DFT results

Fe3Cu2Co2 (C2/m), on the lattice of Ru3Cu2Co2 | LDA | net magnetization 1.56 Bohr magnetons per atom
monoclinic V3Co7 (C2/m, monoclinic), (100) in-plane biaxial strain of +1% | PET-OMAD-S (machine-learned potential) | atomic volume 10.7 Å3/atom
trigonal Hf3Ta2CrN6 (P3m1, trigonal) | HSE06 | net magnetization 0.19 Bohr magnetons per atom
trigonal Mg3SeTe2 (P-3m1, trigonal) | PET-OMAD-S (machine-learned potential) | frequency of the lowest Γ-point optical mode (negative values denote imaginary frequencies) 63.95 cm-1
monoclinic TiSnS4 (P2/m, monoclinic) | rVV10 | atomic volume 21.7 Å3/atom
MnZn4Cd2 (I4/mmm) | HSE06 (remark: not the ground state) | net magnetization 0.53 Bohr magnetons per atom
tetragonal La3Au2 (P4/mbm, tetragonal) | r2SCAN | DOS within ~0.2 eV of EF 1.070 states/eV per atom | E − E(I4/mmm) -35.67 meV per atom
monoclinic ZrMoWO8 (Cm, monoclinic), 12 GPa | PBEsol | mass per unit volume 6.448 g/cm^3 | mean nearest-neighbour distance 1.795 Å | shortest Zr–neighbor distance in the first coordination shell 2.020 Å | d_max from Zr to its first coordination shell 2.073 Å | volume change -29.33 %
rhombohedral COSe (R3m, rhombohedral), (10-10)-plane biaxial strain: +4.5%, cell clamped out of plane | r2SCAN+D3(BJ) (remark: doubtful) | direction-averaged hole mass mh (harmonic mean) 2.488 m₀
monoclinic K3CeP2S8 (P21/c, monoclinic) | MACE-MPA-0 (machine-learned potential) | atomic volume 27.6 Å3/atom [experiment: volume = 26.32 Å³/atom (diffraction)]
trigonal Hf5TaVC3 (P3m1, trigonal), 1.5 GPa | PBEsol+DMFT | largest lasting magnetic moment of any d shell in the paramagnetic regime 1.550 Bohr magnetons | maximum instantaneous local moment of a d shell 2.392 Bohr magnetons | quasiparticle mass renormalization 1.819
rhombohedral caesium hexafluoroosmate(V) (CsOsF6) (R-3m, rhombohedral), under uniaxial strain of -0.5% in the [1-100] direction | PBEsol (remark: doubtful) | CBM effective mass 4.87 m₀
triclinic La4Pd3Rh (P-1, triclinic), ordering with P1 symmetry, 25% of pairs unlike | PET-MAD-S 1.6 (machine-learned potential) | total energy with respect to the Cm-ordered phase -7.084 meV per atom
tetragonal Mo5Ge3 (I4/mcm, tetragonal), sheared by +0.75% between the [100] and [001] axes | r2SCAN | DOS within ~0.4 eV of EF 0.634 states/eV per atom | strain energy Es 0.243 meV per atom | shear component of the stress tensor 0.698 GPa
orthorhombic Fe2Rh3Au2P (Pbam, orthorhombic) | PBE | atomic volume 14.6 Å3/atom
rhombohedral Ti2VNi3 (R-3m, rhombohedral) | WC | DOS within ~0.2 eV of EF 1.372 states/eV per atom